First-principles data

We ran PBE+D3(BJ) on ordered MoS$_{1.5}$Se$_{0.5}$ (space group R3m, #160) and found that its volume is 17.7 Å³/atom.
When W$_{3}$MoS$_{4}$Te$_{4}$ (space group Pm, #6) is calculated with DFT (LDA), the electronic density of states near the Fermi level (within about 0.4 eV) is 0.320 states/eV per atom.
We ran DFT-PBE on scandium niobate (space group Cmmm, #65) and found that its E$_{f}$ is -3.05 eV/atom.
When CaMg$_{2}$Sb$_{2}$ (space group P$\bar{3}$m1, #164) (on the lattice of CaMg2Bi2) is calculated with DFT-PBEsol, the nearest-neighbor distance averaged over all atoms is 2.972 angstrom and the average distance from the Sb site to its 7 nearest neighbors is 3.074 angstrom.
We ran EAM (force field) on Co$_{2}$Cu (space group P$\bar{3}$m1, #164) and found that its G$_{VRH}$ is 60.89 GPa, its VRH Young's modulus is 161.0 GPa, its elastic constant C$_{11}$ is 261.6 GPa, its elastic constant C$_{12}$ is 111.3 GPa, its elastic constant C$_{13}$ is 84.10 GPa and its elastic constant C$_{33}$ is 276.7 GPa.
When Mo5As4 (space group I4/m) is calculated with CHGNet 0.3.0 (machine-learned potential), the volume is 17.6 Å³/atom.
When ordered Si$_{0.5}$Sn$_{0.25}$Ge$_{0.25}$ (space group P31m, #157) (-3% biaxial strain in the (0001) plane) is calculated with DFT-PBEsol, the calculated bandgap is 0.00 eV.
When a sheet of ordered Hf$_{0.5}$Ti$_{0.5}$Se$_{2}$ (+4% uniaxial strain along a shortest lattice vector, other dimensions held) is calculated with DFT (LDA), the work function is 5.56 eV.
We ran MACE-MPA-0 (machine-learned potential) on LiInHf2O6 (space group Pmm2) (remark: without LO-TO splitting) and found that its highest Γ-point phonon frequency is 740 cm-1.
When zinc-blende cadmium telluride (space group F$\bar{4}$3m, #216) (+1.5% biaxial strain in the (001) plane, other dimensions held) is calculated with r2SCAN+D3(BJ), the calculated bandgap is 1.10 eV. In the lab, unstrained CdTe (F-43m) shows a band gap of 1.45 eV (298 K).
When a sheet of ordered In$_{0.5}$Ga$_{0.5}$Se is calculated with HSE06@PBE (remark: doubtful), the ionisation energy is 6.50 eV.
When Hg2PCl (space group R3m) is calculated with optB88-vdW, the electronic density of states near the Fermi level (within about 0.2 eV) is 0.156 states/eV per atom and the mean Fermi velocity ⟨v$_{F}$⟩ is 3.780 10⁵ m/s.
We ran DFT-PBEsol on Al$_{3}$NPAs (space group P3m1, #156) (-1.2% uniaxial strain along [0001]) and found that its volume is 17.4 Å³/atom.
When ordered Sc$_{0.5}$Al$_{0.5}$N (space group P3m1, #156) (at 5 GPa) is calculated with revPBE, the calculated bandgap is 3.39 eV.
We ran PET-OMat-S+D3(BJ) (machine-learned potential) on LiCaSb (space group P4/nmm, #129) (+3% biaxial strain in the (001) plane, other dimensions held) and found that its E$_{strained}$ − E$_{unstrained}$ is 12.72 meV/atom and its mean in-plane stress σ$_{∥}$ (positive = tensile) is 2.659 GPa.
We ran DFT-PBEsol on Si$_{2}$CSn (space group Pmm2, #25) (at 2.5 GPa) and found that its electronic density of states near the Fermi level (within about 0.2 eV) is 0.244 states/eV per atom and its mean Fermi velocity ⟨v$_{F}$⟩ is 8.504 10⁵ m/s.
We ran MACE-MPA-0 (machine-learned potential) on SiNb$_{2}$N$_{3}$ (space group P$\bar{3}$m1, #164) and found that its elastic constant C$_{44}$ is 134.9 GPa, its Poisson's ratio from the Hill-averaged bulk and shear moduli is 0.296, its longitudinal sound velocity v$_{l}$ (polycrystalline) is 8.208 km/s, its S-wave velocity of the polycrystalline material is 4.415 km/s and its Debye temperature Θ$_{D}$ from the average sound velocity is 678.4 K.
When MnCo2O4 (space group I41/amd) is calculated with DFT (LDA), the E$_{f}$ is -1.48 eV/atom.
When ordered Hf$_{0.5}$Ti$_{0.5}$O$_{2}$ (space group I$\bar{4}$m2, #119) is calculated with HSEsol, the calculated bandgap is 3.83 eV. Experiment gives Hf0.5Ti0.5O2 (orthorhombic, Pbcn) an optical gap of 3.42 eV (film, as deposited, indirect allowed transition, XPS Hf:Ti 0.48:0.52, optical absorption).
We ran DFT-PBEsol on Ti$_{2}$ZrMoC$_{4}$ (space group C2/m, #12) (+0.75% biaxial strain in the (001) plane) and found that its electronic density of states near the Fermi level (within about 0.2 eV) is 0.340 states/eV per atom, its E$_{strained}$ − E$_{unstrained}$ is 1.855 meV/atom and its mean in-plane stress σ$_{∥}$ (positive = tensile) is 4.487 GPa.
When Ag$_{2}$LaNdO$_{4}$ (space group I$\bar{4}$m2, #119) (on the lattice of Na2LaNdO4) is calculated with DFT-PBEsol, the nearest-neighbor distance averaged over all atoms is 2.357 angstrom and the average distance from the Ag site to its 4 nearest neighbors is 2.401 angstrom.
When moganite (SiO2) (space group C2/c) (+2% uniaxial strain along [001], other dimensions held) is calculated with PET-OMat-S (machine-learned potential), the E$_{strained}$ − E$_{unstrained}$ is 1.050 meV/atom and the σ$_{uniaxial}$ (tensile > 0) is 1.313 GPa.
When Ba$_{3}$GeS$_{4}$ (space group Pm$\bar{3}$m, #221) (on the lattice of Ba3SnS4) is calculated with B3LYP, the calculated bandgap is 2.17 eV.
When Cr$_{2}$CN (space group P4/mmm, #123) (at 8 GPa) is calculated with DFT-PBEsol, the electronic density of states near the Fermi level (within about 0.2 eV) is 0.801 states/eV per atom, the mean Fermi velocity ⟨v$_{F}$⟩ is 2.572 10⁵ m/s, the spin polarization around the Fermi energy is 30.16 % and the largest on-site spin moment is 1.683 Bohr magnetons.
When PbZrO3 (space group Amm2) is calculated with HSE06@PBE, the calculated bandgap is 3.72 eV.
When magnesium orthosilicate (space group Fd$\bar{3}$m, #227) (-2% biaxial strain in the (001) plane) is calculated with DFT-PBE, the CBM effective mass is 0.39 m_0.
We ran DFT-r2SCAN on cubic rubidium hexafluoromanganate(IV) (-0.8% biaxial strain in the (111) plane) and found that its net magnetization is 0.33 μB per atom.
When a sheet of ordered HfS$_{1.5}$Se$_{0.5}$ is calculated with DFT-r2SCAN, the electron affinity (EA) is 5.06 eV.
We ran DFT-PBEsol on 2H-copper(I) aluminate (space group P6$_{3}$/mmc, #194) (at 12 GPa) and found that its static ε$_{r}$ is 9.6. Experiment gives CuAlO2 (R-3m) at ambient pressure a static permittivity of 5.5 (single crystal, along c, polarized infrared reflectance).
When Ta$_{2}$WCo$_{9}$ (space group R3m, #160) is calculated with EAM (force field), the lowest zone-center optical phonon frequency (negative if imaginary) is 65.88 cm-1.
When niobium phosphide (space group I4$_{1}$md, #109) is calculated with DFT-r2SCAN, the G$_{VRH}$ is 114.5 GPa, the VRH Young's modulus is 287.5 GPa, the elastic constant C$_{11}$ is 355.4 GPa, the elastic constant C$_{12}$ is 141.1 GPa, the elastic constant C$_{13}$ is 122.6 GPa and the elastic constant C$_{33}$ is 290.3 GPa. Measurements on NbP (I41md) find a C11 of 350 GPa (tetragonal non-centrosymmetric, single crystal, 77 K, ultrasound pulse-echo) and a C33 of 280 GPa (tetragonal, 1.8 K, ultrasound pulse-echo with density).
When LiNbO3-type ZnGeO3 (space group R3c) (-2% biaxial strain in the (0001) plane) is calculated with PBE+D3, the volume is 9.7 Å³/atom.